(11-26) HgU$_{2}$O$_{7}$ surface (R-3m, rhombohedral) | r2SCAN+rVV10 | specific surface energy: 0.9 J/m²
TlInBr4Cl2 (C2) | hybrid DFT (HSE06) | calculated band gap: 2.8 eV
CaNi$_{4}$Ga$_{2}$ (P4$_{2}$/mnm, tetragonal) | DFT (r2SCAN) | volume: 14 Å^3/atom
Ba$_{4}$SbI$_{5}$ (Immm, orthorhombic) | hybrid DFT (HSE06) | calculated minimum direct energy gap: 1.96 eV
layer of GaInP$_{2}$ on −0.8%-strained GaInAs$_{2}$, starting with the cation plane | DFT (PBEsol) | absolute value of the barrier strain: 2.98 %
20 µm of 3C-AlGaN2, doped to 4e15 cm⁻³ | PBE bands corrected to HSE06 with PBE electron-phonon scattering, in energy-diffusion and device equations | V$_{BR}$: 3860 V
lithium cyanide (LiCN) (Pnma, orthorhombic) | r2SCAN+rVV10 | volume: 16 Å^3/atom [expt.: volume 17.69 Å³/atom (diffraction)]
InAs grown at 900 °C with anion share 0.53, incorporating 6% GaAs and 10^19.39 zinc atoms per cm³ | HSE (33% exact exchange) defect energies in mass action | log₁₀(p/cm⁻³): 19.34 | base-10 logarithm of the compensating charge per cubic centimeter: 18.16 | log₁₀ of the solubility C$_{sol}$ in cm⁻³: 20.42 | dopant chemical potential relative to saturation: -0.227 eV
LiBaAl4O6N (P63mc) | DFT (r2SCAN) | hydrogenic donor binding energy: 75.09 meV | effective donor Bohr radius a$_{D}$: 7.8 Å | ε$_{static}$ (point-charge screening): 13.1
Ba2LuIn3O8 (Pmc21) | DFT (r2SCAN) | calculated density: 7.62 g/cm3 | decomposition energy ΔE$_{d}$ (compound minus competing phases): 9 meV per atom | E$_{coh}$: 5.25 eV/atom
BaY3Pb2 (P4/nmm), (001) surface | DFT (PBE) | specific surface energy: 0.2 J/m²
BaTh3Si4 (Pmmn), (001) surface | DFT (PBE) | specific surface energy: 0.2 J/m²